(100) CdZn4Se4Te surface (Imm2), 8.2 Å thick layer | HSE06 | theoretical energy gap 2.4 eV
(100) K2CdSnS4 surface (I-4), 14.5 Å thick layer | vdW-DF2 | theoretical energy gap 1.7 eV [measured: bulk K2CdSnS4 (monoclinic): band gap = 2.2 eV]
B1 plutonium monosulphide | PBEsol | theoretical energy gap 0.0 eV [measured: band gap = 0.24 eV]
YNiGa (Pnma) | HSE06 | theoretical energy gap 0.0 eV
Ba4LiAg3Hf2S10 (P1) | HSE06 | theoretical energy gap 1.5 eV
(10-11) Ir3Sn4 surface (R-3m), 7.1 Å thick layer | rev-vdW-DF2 | theoretical energy gap 0.0 eV
Li4Sr4AsP3 (Pm) | PBEsol | theoretical energy gap 1.1 eV
CaZnO2 (Pnma), (001) surface, 10.7 Å film | HISS | theoretical energy gap 4.2 eV
V2S3 (divanadium trisulfide) (R-3c), (11-20) surface plane, 5.6 Å thick layer | HSE06 | theoretical energy gap 0.0 eV
Sc3RhGaAl2Sn2, (010) film, about 12 Å thick ({10-10} on the underlying hexagonal axes), with Mg for the outermost Sc | HSE06 | theoretical energy gap 0.0 eV
Cs2LiSb (Cmcm), (010) surface, 13.1 Å film | HISS | theoretical energy gap 0.5 eV
cubic cerium(IV) oxide | r2SCAN-L | theoretical energy gap 1.9 eV [measured: band gap = 3.2 eV (fluorite, single crystal, UV-visible absorption)]